First-principles data

- beta1-AlCu$_3$: DFT-LDA (remark: without LO-TO splitting) highest zone-center phonon 300 cm-1
- SnKHI$_2$ [P2$_1$/m], on the lattice of KSnFI2: r2SCAN+rVV10 (remark: without LO-TO splitting) highest zone-center phonon 1477 cm-1
- TiSnS$_2$Se$_2$ [P3m1], at 8 GPa: rVV10 (remark: without LO-TO splitting) highest zone-center phonon 352 cm-1
- ZrK$_2$Br$_5$I [I4mm]: r2SCAN meta-GGA (remark: without LO-TO splitting) highest zone-center phonon 232 cm-1
- ZnCu$_2$SiS$_2$Te$_2$ [C2], +1.5% biaxial strain in the (001) plane: PET-MAD-S 1.6 (machine-learned potential) (remark: without LO-TO splitting) highest zone-center phonon 428 cm-1
- SnPdYLi [F$\bar{4}$3m]: DFT (PBEsol) (remark: without LO-TO splitting) highest zone-center phonon 340 cm-1
- Mg2CaI6 [C2/m]: HSE06+D3 (remark: without LO-TO splitting) highest zone-center phonon 246 cm-1
- Y$_2$Sb [P4/nmm]: HISS (remark: without LO-TO splitting) highest zone-center phonon 200 cm-1
- rutile germanium dioxide [P4$_2$/mnm], +1.8% shear strain between [001] and [100]: MACE-MPA-0 (machine-learned potential) (remark: without LO-TO splitting) highest zone-center phonon 775 cm-1 [observed: unstrained GeO2 (rutile, P42/mnm): highest zone-centre phonon 870 cm⁻¹ (B2g Raman)]
- Ni$_3$Mo [P6$_3$/mmc]: DFT (PBEsol) (remark: without LO-TO splitting) highest zone-center phonon 275 cm-1
- GaCdAsS [R3m]: PET-OMAD-S+D3(BJ) (machine-learned potential) (remark: without LO-TO splitting) highest zone-center phonon 324 cm-1
- CuAg$_2$Mo$_2$ [I4mm]: EAM (force field) (remark: doubtful: it relaxed to a cell whose proportions differ from the given one's by over 8%; without LO-TO splitting) highest zone-center phonon 204 cm-1
- CuI [P-3m1]: PBEsol+D3(BJ) (remark: without LO-TO splitting) highest zone-center phonon 183 cm-1 [observed: CuI (F-43m): highest zone-centre phonon 133 cm⁻¹ (single crystal, 80 K, Raman)]
- AlB3N4 [P-43m]: DFT (PBEsol) (remark: without LO-TO splitting) highest zone-center phonon 1019 cm-1
- Sr3Ga2SnSi [Imm2], +2.25% shear strain between [001] and [100]: HSE06 hybrid DFT (remark: without LO-TO splitting) highest zone-center phonon 276 cm-1
- Ga$_2$Sr$_3$O$_6$ [I4/mmm]: SevenNet-0 (machine-learned potential) (remark: without LO-TO splitting) highest zone-center phonon 614 cm-1